C10H6N8 (P21/c): theory against experiment

Volume
- calculated, r2SCAN+rVV10: 9.78 Å³/atom
- lab: 10.29 Å³/atom (150 K, diffraction)
- lab: 10.63 Å³/atom (173 K, diffraction)